Computed values

AlIn5P6 (Cm, #8) was studied in SevenNet-0 (machine-learned potential), where its VRH shear modulus G equals 29.16 GPa, its Young's modulus (Voigt–Reuss–Hill average) equals 75.18 GPa, its ν (Hill average) equals 0.289, its Vickers hardness (empirical model) equals 4.403 GPa, its isotropic aggregate VP equals 4.787 km s⁻¹ and its aggregate shear-wave velocity VS equals 2.608 km s⁻¹.
Ba3ZrHf2O9 (P-3m1) was studied in r2SCAN meta-GGA, where its CBM effective mass equals 0.51 m_e.
Within PBE+D3(BJ), InSb3Se3Te3 (Cm, #8) is found to have a V/N of 29 A^3/atom.
Fe8PtNi3 (P-3m1) (-1.5% uniaxial strain along [0001]) was studied in GGA-PBEsol, where its average Poisson strain equals 0.429 %.
Within GFN1-xTB (tight binding), fluorite-type CoSi2 (Fm-3m, #225) (-1.2% biaxial strain in the (001) plane) is found to have a lowest ω_opt(Γ) (< 0 if imaginary) of 290.5 cm^-1.
Within SCAN, Co6Ga6Mg (P6/mmm, #191) (remark: doubtful: it includes the strain energy of another functional's geometry) is found to have a ΔHf of -0.2 eV per atom.
CdHgTe2 (P3m1, #156) was studied in MACE-MPA-0+D3(BJ) (machine-learned potential) (remark: without LO-TO splitting), where its highest Γ-point phonon frequency equals 137 cm^-1.
IrMoO5 (Amm2, #38) (+4.5% biaxial strain in the (001) plane) was studied in GGA-PBE, where its DOS near EF (about ±0.2 eV) equals 0.367 states/eV per atom and its avg. in-plane stress (+ = tension) equals 18.24 GPa.
BiIn2Sb (P4mm, #99) (+2.4% biaxial strain in the (110) plane, other dimensions held) was studied in revTPSS (remark: doubtful), where its DOS near EF (about ±0.2 eV) equals 0.329 states/eV per atom.
Within PET-OMAD-S (machine-learned potential), CdS4Zn3 (P3m1, #156) (+1% biaxial strain in the (0001) plane) is found to have an E_strain of 1.641 meV atom⁻¹ and an avg. in-plane stress (+ = tension) of 1.284 GPa.
Within PET-OMAD-S (machine-learned potential), Cd4HgS5 (P3m1, #156) is found to have a V/N of 25 A^3/atom.
Within rev-vdW-DF2, S2SnZn (R-3m, #166) is found to have a calculated band gap Eg of 0.8 eV.
Within SevenNet-0 (machine-learned potential), Cd3MgS2Se2 (Amm2, #38) (+1.2% biaxial strain in the (010) plane) is found to have an E_strain of 1.764 meV atom⁻¹ and an avg. in-plane stress (+ = tension) of 0.882 GPa.
CuAgInSn (P3m1) (+3% biaxial strain in the (10-10) plane) was studied in MACE-MPA-0 (machine-learned potential), where its V/N equals 23 A^3/atom.
Ag2O4S (Fddd, #70) (on the lattice of Na2SO4) was studied in r2SCAN meta-GGA, where its calculated minimum direct band gap equals 1.875 eV.
Within GGA-PBEsol, CCaFKO3 (P-6m2, #187) (remark: doubtful) is found to have a hole effective mass mh* harmonically averaged over directions of 1.308 m_e.
Within LDA (VWN), OSiZr (P4/nmm, #129) is found to have a DOS near EF (about ±0.2 eV) of 0.206 states/eV per atom.
Al2NP (P-3m1, #164) was studied in PW91 (remark: doubtful: it includes the strain energy of another functional's geometry), where its ΔHf equals -0.3 eV per atom.
Within GGA-PBEsol, Li2CoCl4 (Cmmm) (+0.5% uniaxial strain along [010]) is found to have a unit-cell parameter a of 7.153 angstrom, a unit-cell edge length b of 10.10 angstrom, a lattice parameter c of 3.561 angstrom, a theoretical density of 2.771 g/cm3, a ⟨dNN⟩ of 2.441 angstrom and a minimum distance from Co to its nearest neighbors of 2.406 angstrom. As measured, Li2CoCl4 (low temperature orthorhombic, Cmmm) has a = 7.139, b = 10.19, c = 3.594 Å (3.5 K, neutron powder diffraction, on the paper's own axes).
Within HSE03, alpha-La2S3 is found to have a calculated band gap Eg of 1.4 eV. In the lab, La2S3 (phase not stated) shows a band gap of 2.8 eV.
B4P5Sc (R3m, #160) was studied in DFT-LDA (remark: doubtful: it includes the strain energy of another functional's geometry), where its ΔHf equals -0.4 eV per atom.
Al6CuIr (P-6m2, #187) (at 2.5 GPa) was studied in GGA-PBEsol, where its V/N equals 15 A^3/atom.
Mn2O8PbSn2 (C2, #5) was studied in PBE+U, where its unit-cell parameter a equals 9.417 angstrom, its unit-cell edge length b equals 6.465 angstrom, its lattice parameter c equals 7.556 angstrom and its lattice angle β of the conventional cell equals 114.5 degrees.
Within GGA-PBE, Ga3In2Sb6Ti (Pmm2, #25) is found to have a DOS near EF (about ±0.4 eV) of 0.292 states/eV per atom, a spin polarisation near the Fermi level of 69.62 % and a largest local magnetic moment (spin contribution) of 1.059 μB.
Pb2SSe (P4/nmm, #129) was studied in rev-vdW-DF2, where its ΔHf equals -0.6 eV per atom.
Ag2I3 (R-3c, #167) was studied in GGA-PBEsol, where its unit-cell parameter a equals 7.298 angstrom, its lattice parameter c equals 19.76 angstrom, its theoretical density equals 6.522 g/cm3 and its ⟨dNN⟩ equals 2.911 angstrom.
AlIn2O6Sc (Cm, #8) (+2% biaxial strain in the (010) plane) was studied in SevenNet-0+D3(BJ) (machine-learned potential), where its E_strain equals 7.807 meV atom⁻¹ and its avg. in-plane stress (+ = tension) equals 5.110 GPa.
MoS3SeW (P3m1, #156) was studied in HSE06@PBE, where its calculated minimum direct band gap equals 1.649 eV.
Within PET-OMat-S (machine-learned potential), AgBeP (P4/nmm, #129) is found to have a V/N of 15 A^3/atom.
β-cristobalite O2Si (Fd-3m, #227) (+1.2% uniaxial strain along [001]) was studied in GLLB-SC, where its calculated band gap Eg equals 10.1 eV. Experiment gives unstrained O2Si (quartz, P3121) a band gap of 9.0 eV (approximate).
Within PET-OMat-S+D3(BJ) (machine-learned potential), In2SSe2 (P-3m1, #164) (+2% biaxial strain in the (0001) plane, other dimensions held) is found to have an E_strain of 7.859 meV atom⁻¹ and an avg. in-plane stress (+ = tension) of 2.469 GPa.
TiNbN2 (P4/mmm) (on the lattice of HfNbN2) was studied in GGA-PBE, where its DOS near EF (about ±0.2 eV) equals 0.553 states/eV per atom and its avg. Fermi velocity vF equals 6.784 10⁵ m/s.